When NaCuHfSeS2 in Cmcm is calculated with r²SCAN (remark: or more), the mh* along the heaviest direction is 50 m_e.
When LuMn2Si2 in No. 139 is calculated with r²SCAN, the maximum on-site magnetic moment is 2.34 Bohr magnetons, the volume magnetization μ0M is 0.00 T, the absolute spin polarisation at the Fermi level is 0.0 % and the energy gain of the FM state over the most stable alternative spin configuration is -32 meV per magnetic atom.
We ran r²SCAN on C3Mo2Sc2 in No. 12 and found that its ΔHf is -0.53 eV/atom.
When RbBiS2 in R-3m is calculated with HSE, the theoretical band gap Eg is 2.02 eV. Experiment gives RbBiS2 (R-3m) a band gap of 1.36 eV (300 K, thermal gap).
When hexagonal La2O3 in P-3m1 is calculated with r²SCAN, the ε_inf is 4.45, the lowest zone-centre optical mode frequency is 102 cm^-1, the wavenumber of the highest vibrational mode at the Brillouin zone center with TO–LO splitting is 558 cm^-1 and the mean infrared-active phonon frequency is 195 cm^-1. As measured, La2O3 (P-3m1) has an electronic permittivity of 4 (refractive index squared).
When Al3LuO6 in No. 146 is calculated with HSE, the theoretical min. direct gap is 6.99 eV.
We ran r²SCAN on FeLaN2 in No. 122 and found that its net magnetization is 0.00 μB per atom.
We ran r2SCAN+rVV10 on As2GaK2 in No. 62 (temperature: 300) and found that its κL (avg., isotopically pure, 300 K, r2SCAN-BTE) is 0.61 W/mK, its relative weight of four-phonon processes in the scattering of heat-conducting phonons at 300 K (r2SCAN Boltzmann transport) is 9 % and its mean free path above which phonons carry half of the heat at 300 K (Boltzmann transport, r²SCAN) is 11.6 nm.
We ran r2SCAN+rVV10 on B3F12K2Na in No. 19 and found that its ΔHf is -3.22 eV/atom.
We ran HSE on F6InKTl2 in No. 225 and found that its cell volume per atom is 19.5 Å³ per atom.
When AuCu3-type Pd3Y is calculated with GGA-PBEsol, the ω_log is 12.2 meV and the λ⟨ω²⟩ is 42 meV².
When Ca2NNbO3 in No. 29 is calculated with r²SCAN, the ΔHf is -2.73 eV/atom.